Formula & Symmetry & Theory & Result & measured \\
\hline
Ti$_{4}$Ni$_{3}$Rh$_{2}$ & C2/m, monoclinic & r²SCAN & field gradient Vzz (Rh) -7.88 ×10²¹ V/m²; field gradient's asymmetry (Rh) 0.70 & - \\
Ce$_{2}$Zn$_{6}$Ge$_{3}$ & P$\bar{6}$2m, hexagonal & r²SCAN & magnetic moment 0.00 μB/atom & saturation moment per atom = 0.1455 μB (2 K, magnetization at 6 T) \\